First-principles data

6H-perovskite Ba3Ir2CoO9 / r²SCAN / calculated band gap on the k-point mesh, which may exceed the true gap (0 if below 0.1 eV): 0.00 eV
Pb2ZrHfO6 (space group Fm-3m), constrained to the Pb2ZrTiO6 lattice / GGA-PBEsol / electron effective mass m*: 0.25 mₑ
In2Ga2Se3Te (space group P3m1) / PBE+D3(BJ) / heat of formation: -0.4 eV per atom
MnAuNiIn (space group P-43m) / DFT-LDA (remark: doubtful: it includes the strain energy of another functional's geometry) / energy relative to the F-43m ordering: -7.092 meV atom⁻¹
BaSrTa2O6 (space group P4/mmm), uniaxially strained by +0.8% along [100] / GGA-PBE / volume per atom: 14 Å3/atom
ordered Mg0.5Zn0.5Ni (space group Fm-3m), constrained to the MgNi2Sn lattice / GGA-PBEsol / density of electronic states g(E) within roughly 0.2 eV on either side of the Fermi level: 0.650 states/eV per atom / average vF: 4.379 10⁵ m/s / elastic stiffness constant C11: 53.13 GPa / elastic stiffness constant C12: 73.17 GPa / elastic stiffness constant C44: 55.22 GPa / largest local magnetic moment (spin contribution): 0.000 μ_B
AgCl (space group F-43m) / GGA-PBEsol / average nearest-neighbour interatomic distance: 2.550 angstrom / a: 5.888 angstrom / ⟨dNN⟩ (Ag site, 4-fold coordination): 2.550 angstrom
Al3PAs2 (space group P3m1), -2.4% biaxial strain in the (0001) plane / PET-OMAD-S (machine-learned potential) / volume per atom: 21 Å3/atom
Ba2ZrTiO6 (space group P4/mmm) / RPBE / calculated VBM–CBM gap: 2.1 eV; vs experimental value: Ba2ZrTiO6 (alloy, Pm-3m): band gap = 3.3 eV (diffuse reflectance)
zinc-blende InP, +2% (001) biaxial strain, out-of-plane dimension fixed / GGA-PBEsol / calculated minimum vertical band gap: 0.319 eV; vs experimental value: unstrained InP (F-43m): band gap = 1.35 eV (300 K)
CaRuO2S (space group P4/mmm) / GGA-PBE / density of electronic states g(E) within roughly 0.2 eV on either side of the Fermi level: 0.558 states/eV per atom / degree of spin polarisation around EF: 17.62 %
InGaSeTe (space group R3m), +1.5% biaxial strain in the (0001) plane / PBE+D3(BJ) / lowest zone-centre optic mode frequency (negative when imaginary): 40.42 1/cm